Formula & Space group & System & experiment & Functional & Remark & Result \\
\hline
Ca1 Ge1 Ni4 P2 & #123 & - & - & DFT-r2SCAN & - & resistivity from phonons at 300 K (in the basal plane) 18.33 μΩ cm; resistivity from phonons at 300 K (along c) 30.28 μΩ cm; electron-phonon coupling constant λ 0.352; electrons' mean free path at 300 K 6.405 nm \\
Co2 Hf1 Si2 & #139 & +2% biaxial (110) strain at constant perpendicular cell length & - & HISS & without LO-TO splitting & top optical phonon 498 cm⁻¹ \\
Al1 Ga1 In2 N2 Sb2 & #6 & - & - & DFT (LDA) & - & density of states within about 0.2 eV of the Fermi level 0.177 states/eV per atom \\
Cu1 Ni1 Rh1 Sn1 & #216 & - & - & PET-OMat-S (machine-learned potential) & doubtful: the cell is unstable against strain in DFT & elastic constant C11 130.5 GPa; elastic constant C12 174.7 GPa; elastic constant C44 78.86 GPa \\
C2 Ge1 Si2 Sn5 & #8 & - & - & DFT-r2SCAN & - & energy of formation 0.50 eV per atom \\
Ga5 In3 S3 Se5 & #156 & - & - & HSE06+D3(BJ) & - & energy of formation -0.67 eV per atom \\
Ag2 Au1 Mn1 S4 & #121 & (001) plane strained biaxially by +0.5% & - & DFT-r2SCAN & - & net moment 0.26 μB per atom \\
L12 Ni3Mn & Pm-3m & - & volume 11.60 Å³/atom (diffraction) & DFT (LDA) & - & volume 10.3 Å³ per atom \\
Cd1 K2 Te2 & #72 & - & - & DFT-r2SCAN & - & static permittivity 8.7 \\
Al1 Pd3 & #127 & - & - & DFT-PBEsol & - & lattice constant a 5.326 Å; lattice constant c 4.036 Å; density 10.04 g/cm³; mean distance to the nearest neighbour 2.546 Å \\
As3 Li4 P1 Zn4 & #8 & - & - & DFT-r2SCAN & - & calculated band gap 1.26 eV \\
B4 Ca1 V1 & #191 & - & - & r²SCAN-L & - & volume 9.6 Å³ per atom \\
Be4 O1 S3 & #215 & constrained to the Be₄Se₃O lattice & - & N12-SX & - & calculated smallest direct gap 3.807 eV \\
KNaTl2I4 & P2/m & - & - & DFT-r2SCAN & doubtful & mean electron mass 0.40 electron masses \\
Ca2 Pt1 Se1 & #123 & - & - & PET-MAD-S 1.6 (machine-learned potential) & - & bulk modulus 49 GPa \\
Ag1 Au2 Cu1 & #123 & - & - & DFT-HSE06 & - & density of states within about 0.2 eV of the Fermi level 0.234 states/eV per atom; mean Fermi velocity 13.16 10⁵ m/s \\